Simulation summary

Formula & Symmetry & Case & Functional & Remark & Result & lab value \\
\hline
ZnTe & F-43m & - & GW (G0W0@PBE) & - & calculated energy gap 2.3 eV & band gap 2.3 eV (300 K) \\
vacancy-ordered double perovskite rubidium hexabromostannate(IV) & Fm-3m & - & GGA-PBEsol & - & volume 33 A^3/atom & - \\
yttrium hexaboride & Pm-3m & at 2.5 GPa & AM05 & - & volume 10 A^3/atom & - \\
NbCoSn & F-43m & - & PET-OMat-S (machine-learned potential) & - & E_f -0.3 eV/atom & - \\
TaNbB2 & P4/mmm & - & GGA-PBEsol & - & C13 88.50 GPa; C33 602.8 GPa; C44 129.7 GPa; polycrystalline Poisson's ratio ν (Hill average) 0.231; polycrystalline longitudinal sound velocity 6.872 km s⁻¹; polycrystalline transverse sound velocity 4.067 km s⁻¹ & - \\
Janus SnSSe & P3m1 & +3% biaxial strain in the (0001) plane & PBEsol+D3(BJ) & - & energy relative to the unstrained structure 14.93 meV per atom; average of the two in-plane principal stresses (tension taken as positive) 3.375 GPa & - \\
GeSi3 & P-4m2 & +3.6% biaxial strain in the (110) plane & PET-OMAD-S (machine-learned potential) & - & energy relative to the unstrained structure 20.47 meV per atom; average of the two in-plane principal stresses (tension taken as positive) 4.209 GPa & - \\
W2CSi & Pmm2 & - & MACE-MPA-0 (machine-learned potential) & - & volume 13 A^3/atom & - \\
ScAuSn & P63/mmc & on the lattice of LiAuSn & r²SCAN & - & average nearest-neighbor distance ⟨dNN⟩ 2.821 Å; average of the 14 shortest interatomic distances from the Sc site 3.099 Å & - \\
Ni2Ga3 & P-3m1 & - & GGA-PBEsol & - & ρλ along the c-axis 17.48 10⁻¹⁶ Ω m² & - \\
Li3Al2 & R-3m & - & GGA-PBEsol & - & room-temperature resistivity 10 micro-ohm cm & - \\
rock-salt barium monoselenide & - & at 3 GPa & GGA-PBEsol & without LO-TO splitting & top zone-centre optical mode 122 1/cm & BaSe (Fm-3m) at ambient pressure: highest zone-centre phonon 100 cm⁻¹ (infrared reflection TO mode) \\
Na2Te & Fm-3m & -2.4% biaxial strain in the (001) plane & GGA-PBE & - & harmonic mean of the directional hole effective masses 0.639 mₑ; energy relative to the unstrained structure 4.396 meV per atom; average of the two in-plane principal stresses (tension taken as positive) -0.906 GPa & - \\
CaAl2Se4 & I-4 & - & PET-OMAD-S (machine-learned potential) & without LO-TO splitting & top zone-centre optical mode 382 1/cm & - \\
defect chalcopyrite zinc aluminum selenide & - & - & PBE0@PBE & - & calculated energy gap 3.9 eV & band gap 3.52 eV (13 K, optical energy gap) \\
hexagonal close-packed yttrium & - & at 2 GPa & PET-OMAD-S (machine-learned potential) & - & bulk modulus K 41 GPa & Y (P63/mmc) at ambient pressure: bulk modulus 41.2 GPa (298 K) \\